When Ba2SmMgN3 [P21] is calculated with r2SCAN+rVV10, the enthalpy of formation is -1.0 eV/atom.
We ran r²SCAN on rhombohedral MgMo2CN2 [R-3m] and found that its average volume per atom is 10 Å3/atom.
We ran r2SCAN+rVV10 on orthorhombic CdBr2 (cadmium(II) bromide) [Pnnm] and found that its average volume per atom is 29 Å3/atom.
We ran G0W0 from r2SCAN (with r2SCAN's spin-orbit coupling added) on rhombohedral Rb3SbTe4 [R3c] and found that its computed direct QP gap (G₀W₀+SOC) is 1.78 eV and its computed difference between the direct and fundamental band gaps (G0W0+SOC) is 0.00 eV.
We ran HSE06 on La2Y2MnFe3O12 [P21/c] and found that its computed E_g is 1.9 eV.
When orthorhombic KAuO2 (potassium aurate) [Cmcm] is calculated with r²SCAN, the average volume per atom is 19 Å3/atom. In the lab, KAuO2 (Pmmm) shows a volume of 15.75 Å³/atom (diffraction).
We ran r2SCAN+rVV10 on triclinic Na2Cd3S6 [P1] and found that its magnetization M is 0.0 μB per atom.
We ran r2SCAN+rVV10 on Hf2Si3Bi2 [Pmmn] and found that its magnetization M is 0.0 μB per atom.